First-principles data

Ba2 Br2 Hg1 O2 (#12), uniaxial strain ε = -1.2% along [001]
functional: HSE06+BSE
binding energy of the lowest zero-momentum exciton: 1.260 eV
energy of the lowest optically active exciton: 4.518 eV
n_BSE(589 nm): 2.093

CsLiSnS2 (C2/m)
functional: N12
remark: doubtful: it includes the strain energy of another functional's geometry
formation energy: -0.88 eV per atom

BeO (I4/m)
functional: TASK
calculated VBM–CBM gap: 9.16 eV
expt.: BeO (wurtzite, P63mc): band gap = 10.6 eV

Ba2AuIn3 (Cm), at 8 GPa
functional: MS0
density of states within about 0.2 eV of the Fermi energy: 0.624 states/eV per atom

Ba1 In2 O4 (#227)
functional: DFT (PBEsol)
atomic volume: 16.0 Å³ per atom
expt.: Ba1 In2 O4 (P21/c): volume = 14.68 Å³/atom (diffraction)

MoPt4 (I4/m)
functional: hybrid DFT (HSE06)
formation energy: -0.31 eV per atom

Co1 Ru7 (#225)
functional: hybrid DFT (HSE06)
density of states within about 0.2 eV of the Fermi energy: 0.785 states/eV per atom
G_VRH: 225.6 GPa
E_VRH: 555.8 GPa
single-crystal elastic constant C11: 574.5 GPa
single-crystal elastic constant C12: 231.2 GPa
single-crystal elastic constant C44: 270.8 GPa

In2 N4 Sc1 Y1 (#12)
functional: DD-PBE0
calculated VBM–CBM gap: 2.71 eV